DFT results

Formula	Symmetry	Case	Method	Remark	Result	observed
H₃Sn₂PCO₃Cl₂	P1̄	As-on-C substitution (As_{C}), 1 in 4	r²SCAN+rVV10	-	lattice constant a 4.714 Å; lattice constant b 6.253 Å; lattice constant c 13.71 Å; mean distance from the doped site to its 3 nearest neighbours 1.584 Å; change in volume per atom 4.017 %	-
Sc₆WSb₂	P31m	Y-on-Sc substitution (Y_{Sc}) (11-fold site), 1 in 18	r²SCAN	-	lattice constant a 7.627 Å; lattice constant c 4.147 Å; mean distance from the doped site to its 11 nearest neighbours 3.301 Å; change in volume per atom 1.209 %	-
BeCN₂	I4̄2d	Sb-on-Be substitution (Sb_{Be}), 1 in 12	r²SCAN	-	lattice constant a 8.021 Å; lattice constant c 5.021 Å; mean distance from the doped site to its 4 nearest neighbours 2.379 Å; change in volume per atom 7.149 %	-
NbMoS₂Se₂	Imm2	-	r²SCAN+rVV10	-	lattice constant a 3.322 Å; lattice constant b 25.37 Å; lattice constant c 5.751 Å	-
LiAg₂SbSe₄	I4̄	Cd-on-Ag substitution (Cd_{Ag}) (site 2 of 2), 1 in 8	r²SCAN	-	lattice constant a 6.046 Å; lattice constant c 11.80 Å; mean distance from the doped site to its 4 nearest neighbours 2.675 Å; change in volume per atom 1.058 %	-
ZrSe2	R-3m	-	r²SCAN+D3(BJ)	-	lattice constant a 3.790 Å; lattice constant c 18.98 Å; density 5.258 g/cm³; mean distance to the nearest neighbour 2.690 Å; mean distance from Zr to its 6 nearest neighbours 2.690 Å	ZrSe2 (hexagonal, P-3m1): density = 5.48 g/cm³
SnSiGe₂	P4̄m2	-	r²SCAN	-	lattice constant a 4.117 Å; lattice constant c 11.72 Å	-
Bi₂O₂Te	I4/mmm	Si-on-Te substitution (Si_{Te}), 1 in 5	HSE06	-	lattice constant a 4.016 Å; lattice constant c 13.30 Å; mean distance from the doped site to its 22 nearest neighbours 3.905 Å; change in volume per atom 6.826 %	-
Nb₃VGa₂C₂	P3m1	-	r²SCAN	-	lattice constant a 3.091 Å; lattice constant c 13.36 Å	-
VSe	Cmcm	-	r²SCAN	-	lattice constant a 3.840 Å; lattice constant b 6.374 Å; lattice constant c 6.031 Å	-
CaAu₂In₂	I4/mmm	-	r²SCAN	-	lattice constant a 4.363 Å; lattice constant c 12.45 Å; density 9.302 g/cm³; mean distance to the nearest neighbour 2.868 Å; shortest distance between two atoms 2.676 Å	-
SrCuSeF	P4/nmm	-	HSE06	-	lattice constant a 4.074 Å; lattice constant c 8.902 Å; density 5.600 g/cm³; mean distance to the nearest neighbour 2.509 Å; shortest distance between two atoms 2.487 Å	a = 4.063, c = 8.842 Å (diffraction)
Pt3Si	Pnma	Co substituting for Pt (site 2 of 2), 1 in 24	r²SCAN	-	lattice constant a 5.655 Å; lattice constant b 7.557 Å; lattice constant c 5.522 Å; mean distance from the doped site to its 2 nearest neighbours 2.506 Å; change in volume per atom -0.585 %	-
RuAl₂	I4/mmm	Pd-on-Al substitution (Pd_{Al}), 25% Pd	r²SCAN	-	lattice constant a 2.994 Å; lattice constant c 9.372 Å; mean distance from the doped site to its 14 nearest neighbours 2.835 Å; change in volume per atom 2.173 %	-
TaW2MoSe8	Cm	Te substituting for Se (site 8 of 8), 3.12% Te	r²SCAN+D3(BJ)	-	lattice constant a 26.65 Å; lattice constant b 3.346 Å; lattice constant c 5.798 Å; mean distance from the doped site to its 3 nearest neighbours 2.739 Å; change in volume per atom 0.905 %	-
Pd₅CuBi	P4/mmm	-	r²SCAN	-	lattice constant a 3.899 Å; lattice constant c 7.788 Å; density 11.29 g/cm³; mean distance to the nearest neighbour 2.735 Å; mean distance from Cu to its 12 nearest neighbours 2.737 Å	-
rutile TiO₂	-	Zn-on-Ti substitution (Zn_{Ti}), 1 in 8	r²SCAN	-	lattice constant a 4.614 Å; lattice constant c 2.964 Å; mean distance from the doped site to its 6 nearest neighbours 2.039 Å; change in volume per atom 1.100 %	-
TaNb2MoGe8	Pm	Al substituting for Ge (site 1 of 8), 1 in 16	r²SCAN	-	lattice constant a 6.480 Å; lattice constant b 3.459 Å; lattice constant c 8.919 Å; mean distance from the doped site to its 7 nearest neighbours 2.774 Å; change in volume per atom 0.173 %	-
MnCoGe	P6₃/mmc	vanadium-on-Mn substitution, 25% V	GGA-PBEsol	doubtful	lattice constant a 4.034 Å; lattice constant c 5.050 Å; mean distance from the doped site to its 14 nearest neighbours 2.634 Å; change in volume per atom 1.230 %	-
TiSiC₂	Pmc2₁	-	HSE06	-	lattice constant a 3.231 Å; lattice constant b 5.876 Å; lattice constant c 4.764 Å; density 3.671 g/cm³; mean distance to the nearest neighbour 1.904 Å; shortest distance between two atoms 1.857 Å	-
MgVO₃	Cmcm	Ir-on-vanadium substitution (Ir_{V}), 1 in 6	r²SCAN	-	lattice constant a 5.286 Å; lattice constant b 9.928 Å; lattice constant c 5.172 Å; mean distance from the doped site to its nearest neighbour 1.943 Å; change in volume per atom -3.049 %	-
UPd₅Al₂	Fmmm	-	GGA-PBEsol	-	lattice constant a 5.836 Å; lattice constant b 5.837 Å; lattice constant c 14.67 Å	-
In₂SbSe	P4/mmm	Sn-on-In substitution (Sn_{In}) (next to 2 Sb and 4 Se), 1 in 16	r²SCAN	-	lattice constant a 4.235 Å; lattice constant c 5.939 Å; mean distance from the doped site to its 6 nearest neighbours 2.997 Å; change in volume per atom 0.413 %	-
ScAgGe	P6̄m2	-	r²SCAN	-	lattice constant a 4.341 Å; lattice constant c 6.890 Å	-